In2BP3 (I-4m2) was studied in r2SCAN meta-GGA, where its calculated direct gap Eg,dir equals 0.571 eV. As measured, bulk CdBr2 (R-3m) has a band gap of 4.5 eV. Within mTASK, a two-dimensional crystal of CdBr2 (P6_3mc) (number of layers: 2) is found to have a calculated direct gap Eg,dir of 5.280 eV. The (010) surface of In2SnTeO8 (Cmmm) (10.5 Å thick film) was studied in r2SCAN meta-GGA, where its calculated direct gap Eg,dir equals 1.623 eV. In experiments on BaCu2Se2 (Pnma), the band gap is 1.63 eV (diffuse reflectance). Within HSE12s, BaCu2Se2 (Pnma) is found to have a calculated direct gap Eg,dir of 1.773 eV. The (001) surface of CaMgS2 (Cmcm) (13.7 Å thick film) was studied in HISS, where its calculated direct gap Eg,dir equals 4.775 eV. Experiment gives Mg0.4Cd0.6Te (alloy, F-43m) a band gap of 2.35 eV (film, 5 K). Within HSE06 hybrid DFT, the (100) surface of ordered Mg0.4Cd0.6Te (I-4m2) (9.2 Å thick film) is found to have a calculated direct gap Eg,dir of 2.602 eV. Within HSE06 hybrid DFT, the (010) surface of Ag2Zn2TeO6 (C2/m) (9.2 Å film) is found to have a calculated direct gap Eg,dir of 2.511 eV. Within r2SCAN meta-GGA, the (100) surface of In5Cl3I2 (C2/m) (12.7 Å film) is found to have a calculated direct gap Eg,dir of 2.164 eV. The (100) surface of AuAsO4 (I-4) (15.1 Å film) was studied in HSE06 hybrid DFT, where its calculated direct gap Eg,dir equals 3.436 eV. Within HISS, the (11-20) surface of BaCeN2 (P6_3/mmc) (7.3 Å thick film) is found to have a calculated direct gap Eg,dir of 1.534 eV. Within r2SCAN+D3(BJ), IrPS3Se (C2/m) is found to have a calculated direct gap Eg,dir of 1.714 eV. The (100) surface of BaZnTiSe4 (P4/nbm) (12.2 Å thick film) was studied in r2SCAN+D3(BJ), where its calculated direct gap Eg,dir equals 2.125 eV.